## calcium magnesium telluride Ca2MgTe3 (No. 164)
vdW-DF3-opt2 results
atomic volume: 29.8 Å³ per atom

## intermetallic Zr3FeRh2 (No. 123)
optB88-vdW results
magnetic moment per atom: 0.11 μ_B/atom

## CuGeF6 (No. 2)
HSE06 hybrid DFT results
largest on-site spin moment: 0.869 Bohr magnetons

## intermetallic Cs2SrMgBi2 (No. 115)
DFT-LDA results
atomic volume: 40.7 Å³ per atom

## intermetallic Ti3Ir2In3 (No. 189)
DFT (PBEsol) results
remark: doubtful
phonon-limited in-plane resistivity ρab at 300 K: 89.00 μΩ-cm
e-ph resistivity at 300 K (I ∥ c): 41.14 μΩ-cm
electron-phonon interaction constant lambda: 0.243
mean free path of electrons at 300 K: 5.558 nm

## Hf4CO (No. 10)
WC results
ΔHf: -1.31 eV per atom

## ordered HgBr1.5I0.5 (No. 8), at 0.5 GPa
rVV10 results
lowest optical phonon frequency at Γ (imaginary shown as negative): 16.54 1/cm

## rhodium gallium sulfide RhGaS (No. 31), uniaxial [010] strain of +2%
LAK results
computed band gap: 0.56 eV

## Hf2Ta2CN (No. 65)
PET-OMAD-S (machine-learned potential) results
bulk modulus: 220 GPa

## ordered W0.25Mo0.75N (No. 164)
r2SCAN+SOC results
atomic volume: 10.0 Å³ per atom

## intermetallic Ti3LiAl2 (No. 65)
DFT-LDA results
ΔHf: -0.16 eV per atom

## cubic Ba2BiTaO6 (No. 225)
HSE06+BSE results
real part of the complex refractive index at 589 nm with excitonic effects: 2.387

## AsS2 (No. 12), constrained to the SbS2 lattice
HSE06+D3(BJ) results
remark: without LO-TO splitting
highest optical phonon frequency at Γ: 510 1/cm

## K2CdBr2Cl2 (No. 12), under biaxial strain of -2.25% in the (001) plane, other dimensions fixed
HSE06 hybrid DFT results
mean NN distance: 2.809 Å
shortest Br–neighbor distance in the first coordination shell: 2.842 Å
longest center-to-vertex distance in the Br coordination polyhedron: 2.842 Å

## manganese cobalt germanide MnCo2Ge (No. 225), at 10 GPa
HISS results
lowest optical phonon frequency at Γ (imaginary shown as negative): 233.4 1/cm

## Lu4SnC2Bi (P-6m2)
DFT (PBEsol) results
lowest optical phonon frequency at Γ (imaginary shown as negative): 37.98 1/cm

## HfZr3Au2 (P4mm)
vdW-DF-cx results
N(E) within ~0.2 eV of EF: 0.474 states/eV per atom

## Rb2TeBr5Cl (No. 79)
DD-RSH-CAM+SOC results
computed band gap: 3.49 eV

## XeF2 (I4/mmm), at 2 GPa
DFT-LDA results
atomic volume: 17.1 Å³ per atom

## Cu3SbTe4 (No. 121)
DFT-LDA results
lowest optical phonon frequency at Γ (imaginary shown as negative): 46.21 1/cm

## Ag2Ga2GeO6 (No. 12), at 9 GPa
r2SCAN meta-GGA results
remark: without LO-TO splitting
highest optical phonon frequency at Γ: 664 1/cm

## hafnium disilicide (No. 180)
HISS results
N(E) within ~0.2 eV of EF: 0.270 states/eV per atom

## A15 V3Pt
SCAN results
atomic volume: 13.5 Å³ per atom
experiment: volume = 13.95 Å³/atom (diffraction)

## Ba2V2Se2OF2 (No. 139)
PBEsol+SOC results
remark: not the ground state
magnetic moment per atom: 0.55 μ_B/atom

## Ga2BiSbS4 (No. 3)
r2SCAN meta-GGA results
N(E) within ~0.4 eV of EF: 0.114 states/eV per atom
max. Γ phonon freq. (computed cell): 352.8 1/cm

## barium platinum gold arsenide Ba3Pt2AuAs3 (No. 155)
DFT (PBEsol) results
bulk modulus: 69 GPa

## 4H hexagonal elemental silver
WC results
N(E) within ~0.2 eV of EF: 0.280 states/eV per atom
Fermi-surface average of vF: 13.44 10⁵ m/s

## In3AlNAs3 (Cm)
r2SCAN meta-GGA results
remark: without LO-TO splitting
highest optical phonon frequency at Γ: 606 1/cm

## intermetallic AgMg3Zn2 (No. 38)
r2SCAN+D4 results
remark: doubtful: it includes the strain energy of another functional's geometry
ΔHf: -0.08 eV per atom

## intermetallic Ba3MgAg2 (No. 123)
PET-MAD-S 1.6 (machine-learned potential) results
remark: without LO-TO splitting
highest optical phonon frequency at Γ: 154 1/cm

## cuprite (dicopper oxide), [110]–[001] shear strain: +1.5%
SOGGA results
computed band gap: 0.53 eV
experiment: unstrained Cu2O (cuprite, Pn-3m): band gap = 2.06 eV

## InGa2NAs2 (No. 44), [100]–[001] shear strain: +2.25%
r2SCAN meta-GGA results
remark: without LO-TO splitting
highest optical phonon frequency at Γ: 444 1/cm